Computed values

Q: What does PW91 give for the (001) surface of Au3Cd2 (C2/m) (14.2 Å film) (remark: doubtful: the k-mesh, or the interpolation on it, may be too coarse)?
A: The N(E) within ~0.2 eV of EF is 0.265 states/eV per atom.

Task: estimate the HSE06@PBE result for a two-dimensional crystal of SnPS₃ (R3̄) (1L).
Answer: calculated minimum direct energy gap 2.664 eV

Task: estimate the RPBE+D3 result for a sheet of Bi2Te2Se (R3m) (2 layers).
Answer: calculated band gap 0.59 eV
As measured, bulk Bi2Te2Se (kawazulite, rhombohedral tetradymite-type, R-3m) has a band gap of 0.3 eV (single crystal, 295 K, infrared reflectance with Kramers-Kronig analysis).

Q: What does DFT-PBE give for a Mo₂CoS₄(100) slab (C2/m) (slab thickness = 11.3 Å)?
A: The E_surf is 2.27 J/m².

Task: estimate the DFT (LDA) result for a sheet of HfZrSe4 (C2/m) (2 layers).
Answer: CBM depth below vacuum 5.44 eV

Q: What does HSE06@PBE give for ordered Mg₀.₂₅Zn₀.₇₅O (Amm2)?
A: The calculated band gap is 3.00 eV.
Measurements on Mg0.25Zn0.75O (alloy, wurtzite, P63mc) find a band gap of 3.8 eV (film, 300 K, optical absorption).

Q: What does DFT (LDA) give for ordered Si₀.₇₅Ge₀.₂₅ (P4̄m2)?
A: The average volume per atom is 20.5 Å³ per atom.

Q: What does DFT (LDA) give for a neutral tungsten monovacancy in WMoSe₂Te₂ (P6̄m2) (relative to the pure elements, supercell of 24 atoms) (remark: doubtful: it includes the strain energy of another functional's geometry)?
A: The E_f is 4.72 eV.

Q: What does DFT-PBEsol give for a 3C-aluminium nitride(110) slab (slab thickness = 6.2 Å)?
A: The valence band maximum below the vacuum level is 5.81 eV.
In experiments on AlN (P63mc), the ionisation energy is 9.5 eV (air-exposed epitaxial film, unchanged after sputter and anneal, synchrotron ARUPS).

Q: What does HSE06@PBE give for the (010) surface of Al3PAs2 (Cc) (17.9 Å film)?
A: The valence band maximum below the vacuum level is 5.85 eV.

Task: estimate the DFT-PBEsol result for a neutral Ni vacancy in MgNiH2 (P4/mmm) (under +1% of biaxial strain in the (001) plane (on the ordered crystal's own axes), 32-atom cell, from the pure elements).
Answer: E_f 0.43 eV

Q: What does DFT-r2SCAN give for a neutral tellurium monovacancy (site 1 of 8) in Ge₂BiSb₃Te₈ (P1) (relative to the pure elements, supercell of 28 atoms) (remark: doubtful: it includes the strain energy of another functional's geometry)?
A: The E_f is 0.16 eV.